compound & symmetry & method & bulk modulus [GPa] & measured \\
\hline
YWB$_4$ (yttrium tungsten boride) & Immm, no. 71 & r2SCAN & 242 & - \\
Sr5Sb3 & P63/mcm & r2SCAN & 33 & - \\
Cu$_3$CrSe$_4$ (copper chromium selenide) & P-43m, no. 215 & r2SCAN & 37 & - \\
NaMgAs (sodium magnesium arsenide) & P4/nmm, no. 129 & r²SCAN+rVV10 & 38 & - \\
perovskite calcium metaplumbate & - & r2SCAN & 130 & - \\
GdAlO3 perovskite & Pnma & r2SCAN & 203 & bulk modulus 203 GPa (perovskite, adiabatic aggregate value) \\
intermetallic Na$_3$Sr$_4$Al$_5$ & P6$_3$/mmc, no. 194 & r²SCAN+rVV10 & 27 & - \\
ZnGa3ON3 & Pmn21 & r2SCAN & 184 & - \\
Cd$_5$Se$_4$S & I-4, no. 82 & r2SCAN & 53 & - \\
LaTiN$_2$ (lanthanum titanium nitride) & Pmmn, no. 59 & r2SCAN & 170 & - \\
LiMn(CO3)2 & P-1 & r²SCAN+rVV10 & 82 & - \\
intermetallic Ni$_3$Cu$_4$Zn & P4/mmm, no. 123 & r2SCAN & 181 & - \\
LiN$_3$ (lithium azide) & C2/m, no. 12 & r²SCAN+rVV10 & 43 & bulk modulus 19.1 GPa (equation of state) \\
intermetallic Ag$_3$Ga & P-6m2, no. 187 & r²SCAN+rVV10 & 106 & - \\
ScZr$_{16}$Si$_7$ (scandium zirconium silicide) & I422, no. 97 & r2SCAN & 120 & - \\
Sn$_7$MoO$_{16}$ (tin molybdenum oxide) & P-1, no. 2 & r2SCAN & 231 & - \\
Cs2MoS4 & Pnma & r2SCAN & 14 & - \\
Zr$_3$CN$_2$ & P-3m1, no. 164 & r2SCAN & 250 & - \\
FeCo$_2$B (iron cobalt boride) & Pnma, no. 62 & r2SCAN & 233 & - \\
Sr$_2$MgH$_6$ (strontium magnesium hydride) & P-3m1, no. 164 & r2SCAN & 47 & - \\
LaGdO$_2$ (lanthanum gadolinium oxide) & I4$_1$/amd, no. 141 & r2SCAN & 143 & - \\
InSbSe & Pbam, no. 55 & r2SCAN & 16 & - \\
Ba$_3$FeSbO$_7$ & Cmcm, no. 63 & r²SCAN+U & 119 & - \\
intermetallic Li$_2$Ac$_2$Sn$_3$ & Cmcm, no. 63 & r²SCAN+rVV10 & 50 & - \\
PbZn$_2$GeN$_4$ & Pmn2$_1$, no. 31 & r2SCAN & 154 & - \\
AuY5Te4 & No. 2 & r2SCAN & 56 & - \\
Li5SbO5 & C2/m & r²SCAN+rVV10 & 105 & - \\
Li$_{16}$Fe$_8$CrB$_7$O$_{32}$ & P1, no. 1 & r²SCAN+U & 106 & - \\
Li$_{24}$AuNb$_7$O$_{32}$ (lithium gold niobium oxide) & R3m, no. 160 & r2SCAN & 101 & - \\
Sc6CoNi2 & Immm & r2SCAN & 78 & - \\
Sc$_6$SbSe$_3$ & P2$_1$/m, no. 11 & r2SCAN & 69 & - \\
SrSc$_4$O$_6$ (strontium scandium oxide) & Cmcm, no. 63 & r2SCAN & 159 & - \\